At the mBEEF level, Ag7Cu [P4/mmm] (+2% biaxial strain in the (110) plane, other dimensions held) shows a theoretical electronic band gap of 0.0 eV.

According to r2SCAN+D3(BJ), AlSBr [P21/m] (on the lattice of AlSCl) has a bulk modulus of 29 GPa.

According to r2SCAN0, SrAgTeI [P4/nmm] has a theoretical minimum direct band gap of 2.023 eV.

At the HSE06 level, Pd4ZnAg2 [Immm] (on the lattice of Pd4Ag2Hg) shows a theoretical electronic band gap of 0.0 eV.

According to SG4, Ca2LuPt7P3 [I-4m2] has a density of electronic states g(E) within roughly 0.4 eV on either side of the Fermi level of 0.311 states/eV per atom.

At the HSE06 level, SiGe3N4O2 [P1] shows a lattice parameter a of 5.056 Å, a b-axis lattice constant of 5.424 Å, a c of 5.434 Å, a density of 4.160 g cm⁻³, a mean nearest-neighbor separation of 1.724 Å and a d_min(N–first shell) of 1.718 Å.

According to r2SCAN+D3(BJ), C16H10ZnN4O2 [P-1] has a harmonic mean of the directional hole effective masses of 2.420 m_0.

According to PBEsol, Heusler TaCo2Al (-1% biaxial strain in the (001) plane) has a theoretical electronic band gap of 0.0 eV.

According to OFR2, B19 WIr (+2.4% uniaxial strain along [001], other dimensions held) (remark: doubtful) has an average Fermi velocity of 5.138 10⁵ m/s.

At the r2SCAN level, Mo2S3 [P21/m] shows a d_min(S–first shell) of 2.321 Å and a longest S bond length in the first coordination shell of 2.696 Å.

At the PBEsol level, BiSbTe [P4/nmm] shows an enthalpy of formation of 0.0 eV/atom.

At the r2SCAN level, t-HfO2 (+0.8% uniaxial strain along [110]) (remark: doubtful: the result may have an error that comes from the set-up or the analysis) shows an electron band mass of 0.86 m_0.

At the rev-vdW-DF2+U level, Mg3Bi2S2Cl8 [C2/m] shows a harmonic mean of the directional hole effective masses of 2.230 m_0.

At the LDA level, TiAg3 [I4/mmm] shows a magnetic moment per atom of 0.0 μ_B/atom.

According to PBEsol, TiSi [P213] has a density of electronic states g(E) within roughly 0.2 eV on either side of the Fermi level of 0.936 states/eV per atom.

At the MS-PBEl level, BaSrAg2P2 [P-3m1] shows an enthalpy of formation of -0.8 eV/atom.

According to r2SCAN, Ba2MgSe2F2 [P-4m2] (on the lattice of Ba2CdSe2F2) has an elastic stiffness coefficient c33 of 58.47 GPa, an elastic stiffness coefficient c44 of 30.02 GPa, a Hill-averaged Poisson ratio of 0.269, a longitudinal wave speed c_L in a polycrystal of 4.061 km/s, a transverse wave speed c_T in a polycrystalline solid of 2.284 km/s and a θ_D^el of 258.4 K.

At the HSE06 level, PbHg5S6 [P3m1] (on the lattice of PbCd5S6) shows a theoretical minimum direct band gap of 0.826 eV.

According to EAM (force field), TaMoCo10 [R-3] (remark: without LO-TO splitting) has an ω_max(Γ) of 298 cm^-1.

According to HSE06, Ca4SeTe3 [Cmmm] has a theoretical electronic band gap of 2.2 eV.

According to r2SCAN+D3(BJ), W2ReS6 [P-6m2] has an enthalpy of formation of -0.8 eV/atom.

According to PBEsol+DMFT, Ta3NbFe4Co4Ga4 [P-43m] (at 4 GPa) has a largest local d moment surviving at long times in the paramagnet of 0.531 Bohr magnetons, a largest instantaneous d-electron local moment of 1.733 Bohr magnetons and a quasiparticle mass renormalisation of 1.792.

According to PET-OMat-S (machine-learned potential), Mn2FeSn3 [Cmmm] has an average volume per atom of 19 Å³/atom.

According to rev-vdW-DF2+U, Rb2Na2Ag2SbP [Pm] has an electron band mass of 0.25 m_0.

According to PBEsol, TiBi2ScO6 [R3] (remark: without LO-TO splitting) has an ω_max(Γ) of 667 cm^-1.

According to PET-OMat-S (machine-learned potential), MgHg3SSe3 [P3m1] has an enthalpy of formation of -0.4 eV/atom.

At the HSE06 level, CaH2 [Fm-3m] shows an average volume per atom of 13 Å³/atom. In experiments on CaH2 (Pnma), the volume is 12.23 Å³/atom (293 K, diffraction).

According to SevenNet-0 (machine-learned potential), CoNi7 [Fm-3m] has an average volume per atom of 11 Å³/atom.

At the MS-B86bl level, Ta3Ru2 [R-3m] (remark: doubtful: it includes the strain energy of another functional's geometry) shows an enthalpy of formation of 0.2 eV/atom.

At the HSE06+D3(BJ) level, HfZrTi2S4Se4 [C2/m] shows a theoretical electronic band gap of 0.3 eV.

According to r2SCAN, Pd2B [Pnnm] (-1.6% uniaxial strain along [010]) has a density of electronic states g(E) within roughly 0.2 eV on either side of the Fermi level of 0.266 states/eV per atom, an E_strain of 0.770 meV/atom and a uniaxial stress (tension positive) of -1.175 GPa.

According to M06-2X, hexagonal delafossite ScCuO2 (remark: doubtful: the step to a band edge, which was taken from another method's bands, may not hold here) has a theoretical electronic band gap of 7.0 eV. Measurements on ScCuO2 (phase not stated) find an optical gap of 3.3 eV.